Calculated properties

Measurements on bulk GeO2 (rutile, P42/mnm) find a band gap of 4.68 eV (10 K, optical absorption). Calculations on α-PbO2-type GeO2(010) surface (Pbcn) (5.4 Å film) with PBEsol yield a calculated E_gap of 1.51 eV.
With r2SCAN, we obtain for orthorhombic CrGe2Se2S (Immm) an enthalpy of formation of -0.30 eV/atom.
Calculations on sulfur-site antimony in hexagonal Sc2FeO3S (P-6m2) (1 in 4) with PBE yield a density of states within about 0.4 eV of the Fermi energy of 0.247 states/eV per atom, a spin polarization near EF of -46.54 %, a total spin moment per cell of 15.45 Bohr magnetons and a largest on-site spin moment of 3.634 Bohr magnetons.
Calculations on a neutral copper-on-selenium antisite defect (site 1 of 3) in hexagonal La3CuGeSe7 (P63) (24-atom cell) with PBE yield an average outward displacement of the defect's nearest neighbors of -0.492 Å and a largest host-atom relaxation distance of 0.492 Å.
With r2SCAN+rVV10, we obtain for N substituting for C (site 5 of 5) in Sn6C5Ge (P3m1) (1 in 15) a density of states within about 0.4 eV of the Fermi energy of 0.214 states/eV per atom.
Calculations on cubic TiSiO4 (F-43m) with PBEsol yield a V/N of 20.5 Å³ per atom.
Calculations on the (11-20) surface of delafossite CuInO2 (R-3m) (9.9 Å film) with revPBE yield an ionization potential of 4.27 eV.
Calculations on a neutral tungsten vacancy in tetragonal tungsten tantalum oxide WTaO4 (P-421m) (24-atom cell, from the pure elements) with revPBE (remark: doubtful: it includes the strain energy of another functional's geometry) yield a formation enthalpy of -0.62 eV.
Calculations on a neutral arsenic-on-gallium antisite defect (site 3 of 3) in orthorhombic Ga3AlAs2Sb2 (Pmm2) (32-atom cell, from the pure elements) with SevenNet-l3i5 (machine-learned potential) yield a formation enthalpy of 1.13 eV.
With r2SCAN, we obtain for the (0001) surface of rhombohedral Bi (R-3m) (11.6 Å film) a mean distance to the closest neighbouring atom of 3.074 Å, a geometric slab thickness excluding atomic radii of 10.01 Å and a shortest interatomic distance d_min of 3.071 Å.
With PBEsol, we obtain for Ba3PbS4O12 (Pm) a V/N of 15.8 Å³ per atom.
With PBEsol, we obtain for rhombohedral scandium indium oxide ScIn3O6 (R3) (remark: doubtful) a hole effective mass (harmonic mean over directions) of 1.936 m₀.